Calculated properties

[LDA] CdZnS2 in P3m1: mean electron effective mass = 0.13 electron masses
[LDA] tetragonal caesium lead bromide (CsPbBr3) in No. 140: formation energy = -1.54 eV per atom
[SevenNet-l3i5 (machine-learned potential)] Sc2ZrSiO7 in Cm: volume = 13.5 Å³ per atom
[PBE] rhombohedral ordered MgS0.5Se0.5 in No. 160: lowest optical phonon at the zone centre (negative if imaginary) = 44.68 cm⁻¹, mean electronic relative permittivity = 4.349, long-wavelength refractive index (mean over directions) = 2.085, birefringence (extraordinary less ordinary index) = -0.005
[LDA] rhombohedral GaInO3 in No. 161: formation energy = -1.95 eV per atom
[PBEsol] orthorhombic InP3Sb2 in No. 44, using the InAl2P3 cell parameters: computed band gap = 0.00 eV
[LAK] monoclinic Ge7Se6Te in No. 12, 4.5 GPa: computed band gap = 0.19 eV
[HSE06@PBE] tetragonal silver aluminum ditelluride (AgAlTe2) in No. 122, under biaxial strain of +1.6% in the (001) plane, other dimensions fixed: computed smallest direct gap = 1.727 eV [observed: unstrained AgAlTe2 (I-42d): band gap 2.35 eV]
[PBEsol] hexagonal ordered Ta0.25Nb0.75N in No. 187, +0.75% uniaxial strain parallel to [0001]: volume = 10.7 Å³ per atom
[LDA] MnS in P63/mmc, at 2.5 GPa (remark: doubtful): density of states within about 0.2 eV of the Fermi level = 0.309 states/eV per atom
[PBE] orthorhombic O6Pb2SnZr in No. 25, -0.5% isotropic strain within the (001) plane: computed band gap = 2.25 eV
[PBE] Ga2SeS, sheet, +2% biaxial strain in its plane: mean distance to the nearest neighbour = 2.454 Å, height between the outermost atoms = 4.683 Å, shortest distance from Se to its first shell of neighbours = 2.496 Å, longest distance from Se to its first shell of neighbours = 2.496 Å
[RPBE] hexagonal close-packed titanium: lowest optical phonon at the zone centre (negative if imaginary) = 122.7 cm⁻¹
[SevenNet-0+D3(BJ) (machine-learned potential)] hexagonal ordered Cs0.5Li0.5Te in No. 194, 1.5 GPa (remark: doubtful: it relaxed to a cell whose proportions differ from the given one's by over 8%; without LO-TO splitting): highest zone-center phonon frequency = 225 cm⁻¹
[r²SCAN] rhombohedral Cd2ClSb in No. 160: density of states within about 0.2 eV of the Fermi level = 0.172 states/eV per atom, mean Fermi velocity = 3.793 10⁵ m/s
[PBE+D3(BJ)] rhombohedral InLi in No. 166: density of states within about 0.2 eV of the Fermi level = 0.455 states/eV per atom, mean Fermi velocity = 9.251 10⁵ m/s
[RPBE] trigonal calcium metaantimonate (CaSb2O6) in No. 162, using the PbSb2O6 cell parameters (remark: doubtful): hole mass (harmonic mean over directions) = 4.934 m_e
[SevenNet-l3i5 (machine-learned potential)] CoPt2Si6 in I4/mmm, +2.25% shear strain between [100] and [001]: energy relative to the unstrained cell = 0.773 meV/atom, shear stress = 0.744 GPa
[PBE] M'-type yttrium orthotantalate, -2.4% isotropic strain within the (001) plane: hole mass (harmonic mean over directions) = 1.843 m_e, energy relative to the unstrained cell = 11.99 meV/atom, mean in-plane stress, positive in tension = -6.448 GPa
[revPBE] PbMnCl2I2, sheet (remark: doubtful): mean electron effective mass = 2.19 electron masses
[HSE06@PBE] monoclinic ordered Si2.5Ge0.5P4 in No. 9: computed band gap = 1.16 eV
[PET-MAD-S 1.6 (machine-learned potential)] Y6ZnGaC2 in Fm-3m: lowest optical phonon at the zone centre (negative if imaginary) = -59.90 cm⁻¹
[PBE] orthorhombic CdO3Zn2 in No. 44, +0.75% isotropic strain within the (100) plane: longest distance from Zn to its first shell of neighbours = 2.021 Å, strain normal to the (100) plane = -0.743 %
[PBE] tetragonal Al3CuPtRh3 in No. 99: density = 9.877 g/cm³, mean distance to the nearest neighbour = 2.577 Å, lattice constant a = 3.014 Å, lattice constant c = 12.00 Å, mean distance from the Rh site to its 14 nearest neighbours = 2.775 Å